Calculated properties

Ti2Ta2Ru in I4/mmm, on the lattice of Ti2Mo2Ru / SCAN / computed band-gap energy 0.00 eV
Pb2Sn2Se2STe in Cm / DD-r2SCANH / computed band-gap energy 0.56 eV
AgAuSn8 in C222, -2% biaxial strain parallel to (100) / DFT-HSE06 / computed band-gap energy 0.00 eV
TaIr2Cu in P4/mmm / DFT (LDA) / computed band-gap energy 0.00 eV
Pt2Ge2TeS in P2_1, at p = 10 GPa / PBE0-1/3+SOC / computed band-gap energy 1.89 eV
MnAlSn in Pnma / PBEsol+DMFT / computed band-gap energy 0.00 eV
Ir2In2B in C2/m / N12 / computed band-gap energy 0.00 eV
Au2ZnGeTe4 in I-4 / HISS / computed band-gap energy 0.45 eV
Hf2CrMn3 in R-3m / r2SCAN+rVV10 (remark: doubtful) / computed band-gap energy 0.00 eV
Nb4Si3GeS4 in I-42m / HSE06+D3(BJ) / computed band-gap energy 0.00 eV
Sc2SnTe4 in Cmmm / DFT-HSE06 / computed band-gap energy 0.00 eV
CsAuZnTe2 in Cmme / BEEF-vdW / computed band-gap energy 1.52 eV
NaYF4 in P4/mmm / DFT-PBEsol / computed band-gap energy 6.89 eV
magnesium metastannate (MgSnO3) in Cmcm / DFT-HSE06 / computed band-gap energy 3.76 eV [lab value: MgSnO3 (phase not stated): optical gap 3.38 eV (film, direct allowed, spray-deposited from 1:1 Mg:Sn solution, annealed at 500 C, Tauc plot)]
KTlCu4Nb2S8 in Pm, +2% biaxial strain in the (100) plane, other dimensions held / DFT-HSE06 / computed band-gap energy 2.52 eV
RbIO3 in Pmn21 / DSH / computed band-gap energy 4.48 eV [lab value: RbIO3 (R3m): optical gap 4.0 eV (at an unstated temperature)]
FeSi-type ruthenium monosilicide in P2_13, +1% [110] uniaxial strain / TPSSh / computed band-gap energy 0.67 eV [lab value: unstrained RuSi (P213): band gap 0.31 eV (activated resistivity)]
Te2Se in R3m, +1.2% biaxial strain parallel to (0001) / GW (G0W0 from HSE06) / computed band-gap energy 0.65 eV
Li6SbO5I in F-43m / vdW-DF2 / computed band-gap energy 1.69 eV
Mo3Ru in P4/mmm, on the lattice of Ta3Ru / LDA (VWN) / computed band-gap energy 0.00 eV [lab value: unstrained Mo3Ru (phase not stated): band gap 0 eV (a metal, no gap)]
cristobalite-type germania in P4_12_12 / DSH / computed band-gap energy 7.95 eV [lab value: GeO2 (amorphous): optical gap 5.63 eV]
KAuO2 in C2/m / DFT-HSE06 / computed band-gap energy 3.03 eV
Al2NP in R3m, at 2.5 GPa / DFT-HSE06 / computed band-gap energy 0.33 eV
AlB3N4 in Cm, +0.8% [100] uniaxial strain / DFT-HSE06 / computed band-gap energy 3.90 eV